DFT results

Co2OTe (P3m1); PET-OMat-S (machine-learned potential) (remark: doubtful: it relaxed to a cell whose proportions differ from the given one's by over 8%; without LO-TO splitting); highest zone-center phonon 465 cm⁻¹
In5AlP2Sb4 (P3m1); PET-OMAD-S (machine-learned potential) (remark: without LO-TO splitting); highest zone-center phonon 412 cm⁻¹
Cr2AlNbSe6 (R3); PET-OMat-S (machine-learned potential) (remark: without LO-TO splitting); highest zone-center phonon 280 cm⁻¹
ZrGeSi2O8 (Pm); rigid-ion Morse (force field) (remark: without LO-TO splitting); highest zone-center phonon 990 cm⁻¹
WMoS4, 2D sheet, uniaxially strained in-plane by +3%, normal to a shortest lattice vector; PET-OMat-S (machine-learned potential) (remark: without LO-TO splitting); highest zone-center phonon 441 cm⁻¹
In3Te4 (Fd-3m); DFT (r2SCAN) (remark: without LO-TO splitting); highest zone-center phonon 146 cm⁻¹
SnSe2, sheet; optB88-vdW (remark: without LO-TO splitting); highest zone-center phonon 251 cm⁻¹
CoPtNi2 (R3m); PET-OMat-S (machine-learned potential) (remark: without LO-TO splitting); highest zone-center phonon 276 cm⁻¹
BiSbTe3 (R3m); DFT (LDA) (remark: without LO-TO splitting); highest zone-center phonon 158 cm⁻¹; vs lab value: BiSbTe3 (alloy, R-3m): highest zone-centre phonon = 155.5 cm⁻¹ (Raman)
MgHfO3 (R32); DFT (PBEsol) (remark: without LO-TO splitting); highest zone-center phonon 700 cm⁻¹
cubic AlP; PBE+D3(BJ) (remark: without LO-TO splitting); highest zone-center phonon 447 cm⁻¹; vs lab value: zone-centre TO phonon = 54.5 meV (zincblende)
NbWMo2Ge8 (Pmmm); DFT (PBE) (remark: without LO-TO splitting); highest zone-center phonon 260 cm⁻¹
TiNbAlC (P-6m2); PET-OMAD-S (machine-learned potential) (remark: without LO-TO splitting); highest zone-center phonon 659 cm⁻¹
ZrTaGe2 (P4/mmm); MACE-MPA-0 (machine-learned potential) (remark: without LO-TO splitting); highest zone-center phonon 244 cm⁻¹
TiNiAl2 (I4/mmm); MEAM (force field) (remark: doubtful: it relaxed to a cell whose proportions differ from the given one's by over 8%; without LO-TO splitting); highest zone-center phonon 392 cm⁻¹
Ga5AlP4As2 (P3m1); DFT (PBE) (remark: without LO-TO splitting); highest zone-center phonon 442 cm⁻¹
PVO4 (I41/a); DFT (PBEsol) (remark: doubtful; without LO-TO splitting); highest zone-center phonon 904 cm⁻¹
ZnSnO3 (P2/c), (001)-plane biaxial strain: -1%; MACE-MPA-0+D3(BJ) (machine-learned potential) (remark: without LO-TO splitting); highest zone-center phonon 638 cm⁻¹
Ir2TlSi2 (P-3m1); PET-OMat-S (machine-learned potential) (remark: without LO-TO splitting); highest zone-center phonon 387 cm⁻¹
SrSnSb (R3); PET-OMAD-S (machine-learned potential) (remark: without LO-TO splitting); highest zone-center phonon 170 cm⁻¹
Ti2Sn3O10 (P42/mnm); MACE-MPA-0 (machine-learned potential) (remark: without LO-TO splitting); highest zone-center phonon 731 cm⁻¹
TlAlCO (P63mc); DFT (r2SCAN) (remark: without LO-TO splitting); highest zone-center phonon 755 cm⁻¹
rutile GeO2 (P42/mnm), +0.75% uniaxial strain along [110]; rigid-ion Morse (force field) (remark: without LO-TO splitting); highest zone-center phonon 968 cm⁻¹; vs lab value: unstrained GeO2 (rutile, P42/mnm): highest zone-centre phonon = 870 cm⁻¹ (B2g Raman)
Cs4CaPb3Br12 (Im-3m); MACE-MPA-0 (machine-learned potential) (remark: without LO-TO splitting); highest zone-center phonon 181 cm⁻¹
HfTiN2 (Pmmn); MACE-MPA-0 (machine-learned potential) (remark: without LO-TO splitting); highest zone-center phonon 600 cm⁻¹
tetragonal BaTiO3, (100)-plane biaxial strain: +0.8%; rigid-ion Morse (force field) (remark: doubtful; without LO-TO splitting); highest zone-center phonon 643 cm⁻¹; vs lab value: unstrained BaTiO3 (P4mm): highest zone-centre phonon = 519 cm⁻¹ (polycrystal, Raman)
ZrS2 (P42/nmc); SevenNet-l3i5 (machine-learned potential) (remark: without LO-TO splitting); highest zone-center phonon 358 cm⁻¹; vs lab value: ZrS2 (1T trigonal (phase I), P-3m1): highest zone-centre phonon = 332.7 cm⁻¹ (powder, Raman scattering)
Al4AsP3 (P-43m); DFT (PBEsol) (remark: without LO-TO splitting); highest zone-center phonon 423 cm⁻¹
GaAlP2 (P3m1); PBE+D3(BJ) (remark: without LO-TO splitting); highest zone-center phonon 448 cm⁻¹
Ti5Nb2N7 (C2/m); DFT (PBE) (remark: without LO-TO splitting); highest zone-center phonon 589 cm⁻¹
ScAl3O6 (R3), uniaxially strained by +2.4% along [0001]; DFT (PBEsol) (remark: without LO-TO splitting); highest zone-center phonon 694 cm⁻¹
Mg4CBr4 (I4/mmm); PET-OMat-S (machine-learned potential) (remark: without LO-TO splitting); highest zone-center phonon 465 cm⁻¹